Simulation summary

When Pb3Se2Te (C2/m, #12) (C2/m ordering) is calculated with PBEsol, the cell volume per atom is 30 Å3/atom.

When trigonal Cs3Sb2Br9 (P-3m1) is calculated with PBE, the cell volume per atom is 41 Å3/atom. Experimentally, it has a volume of 37.80 Å³/atom (diffraction).

When GaAl2N3 (P3m1) (+1% biaxial strain in the (0001) plane) is calculated with PBEsol, the hole eff. mass (directional harmonic avg.) is 0.743 m₀, the E(ε) − E(0) is 2.836 meV per atom and the mean biaxial stress (tension positive) is 4.300 GPa.

When CdBiS2Cl (Pnma) (-3% biaxial strain in the (100) plane, other dimensions held) is calculated with PBE, the hole eff. mass (directional harmonic avg.) is 4.787 m₀, the E(ε) − E(0) is 13.99 meV per atom and the mean biaxial stress (tension positive) is -3.329 GPa.

When BaSrHfZrO6 (F-43m) is calculated with HSE06@PBE, the calculated band gap is 5.2 eV.

We ran SevenNet-l3i5+D3(BJ) (machine-learned potential) on Nb2O5 (I4/mmm) and found that its cell volume per atom is 20 Å3/atom. In the lab, Nb2O5 (C2/c) shows a volume of 11.91 Å³/atom (diffraction).

We ran MS2 on a two-dimensional structure of Cl2N2SbV (in-plane ε_xx = ε_yy = +1.6%) and found that its average DOS within approximately ±0.2 eV of the Fermi level is 0.336 states/eV per atom.

We ran PBE on Co17ErPr (R3m, #160) and found that its enthalpy of formation is -0.1 eV per atom.

When Co3RhRu4 (Pmm2, #25) is calculated with SevenNet-l3i5 (machine-learned potential), the enthalpy of formation is 0.1 eV per atom.

When Mg2SSe (R3m) is calculated with LDA, the cell volume per atom is 24 Å3/atom.

When TiO2 (titanium dioxide) (P4_2/nmc, #137) is calculated with PBE, the enthalpy of formation is -2.9 eV per atom. When TiO2 (rutile, P42/mnm) is measured, the formation enthalpy is -3.15 eV/atom (298 K).

We ran rev-vdW-DF2 on ordered PbGeSe1.5Te0.5 (Pm, #6) (remark: doubtful: the gap is so narrow that the bands may be inverted) and found that its m_e* is 0.31 m₀.

We ran PBE on ordered NaCl0.75Br0.25 (I4/mmm, #139) (+1.5% (100) biaxial strain, out-of-plane dimension fixed) and found that its calculated band gap is 4.6 eV.

When Mo2O11V2 (R-3m, #166) (-1.5% uniaxial strain parallel to [0001]) is calculated with PBE+D3(BJ) (remark: doubtful), the hole eff. mass (directional harmonic avg.) is 2.120 m₀.

When HgTe (mercury telluride) (P6_3/mmc, #194) is calculated with r2SCAN+D4, the ⟨v_F⟩ is 2.597 10⁵ m/s.

When ordered Hf0.5Ti1.5N (Amm2, #38) (+0.5% (010) biaxial strain) is calculated with PBE, the calculated band gap is 0.0 eV.

We ran HSE06@PBE on trigonal K1.5Na0.5SeO4 (+3% [1-100] uniaxial strain, lateral dimensions fixed) and found that its calculated band gap is 5.9 eV.

We ran r²SCAN on a two-dimensional structure of TiS2 (titanium disulfide) and found that its minimum optical phonon frequency ω_min at the Γ point (imaginary modes negative) is 107.2 cm-1.

When MoZn3 (Pm-3m) is calculated with PBE (remark: doubtful), the ⟨v_F⟩ is 4.528 10⁵ m/s.

We ran PBEsol on Pb2AsVO6 (Amm2) (remark: doubtful) and found that its m_e* is 2.15 m₀.

We ran PBE+U on filled skutterudite As12Fe4Gd and found that its magnetic moment is 0.4 μB/atom.

We ran SevenNet-l3i5 (machine-learned potential) on AgAuNi4Sn4 (Pm, #6) (-1.2% uniaxial strain parallel to [010]) and found that its cell volume per atom is 17 Å3/atom.

When SbNbO4 (P4/mmm) is calculated with PBE (remark: doubtful), the average DOS within approximately ±0.2 eV of the Fermi level is 0.309 states/eV per atom.

When ordered Cd0.25Zn0.75S (P3m1, #156) (+0.8% uniaxial strain parallel to [0001]) is calculated with PBE, the mean lateral strain ε_lat is -0.218 %.